DFT results

Task: estimate the PET-OMat-S (machine-learned potential) result for Fe12GaSn (P2/m, No. 10).
Answer: volume 12.3 Å³ per atom

Q: What does PET-MAD-S 1.6 (machine-learned potential) give for Pd4AuIn (C2/m, No. 12)?
A: The volume is 16.1 Å³ per atom.

Q: What does DFT-HSE06 give for MgCdSSe (Pmn2_1, No. 31)?
A: The volume is 25.7 Å³ per atom.

Task: estimate the BLYP result for Na2ScSbS4 (P2/m).
Answer: volume 23.3 Å³ per atom

Task: estimate the DFT-r2SCAN result for Bi3SbAsSe2 (P-1, No. 2).
Answer: volume 30.9 Å³ per atom

Task: estimate the PET-OMAD-S (machine-learned potential) result for Zr4N3 (Cmmm, No. 65).
Answer: volume 13.5 Å³ per atom

Q: What does DFT-r2SCAN give for ZrPtGe (P6_3mc, No. 186)?
A: The volume is 18.0 Å³ per atom.
In experiments on ZrPtGe (Pnma), the volume is 16.91 Å³/atom (295 K, diffraction).

Q: What does PET-MAD-S 1.6 (machine-learned potential) give for lanthanum platinum borocarbide (I4/mmm, No. 139)?
A: The volume is 13.4 Å³ per atom.

Task: estimate the DFT-PBEsol result for Hf4Nb3C7 (C2/m).
Answer: volume 11.6 Å³ per atom

Q: What does DFT-PBEsol give for SbAs3Ag4Se8 (R-3m, No. 166)?
A: The volume is 21.1 Å³ per atom.

Q: What does PET-OMat-S (machine-learned potential) give for KVHFCl2 (Pmmm, No. 47)?
A: The volume is 20.3 Å³ per atom.

Task: estimate the DFT-r2SCAN result for LaPdAuSn2 (P2_1/m, No. 11).
Answer: volume 23.4 Å³ per atom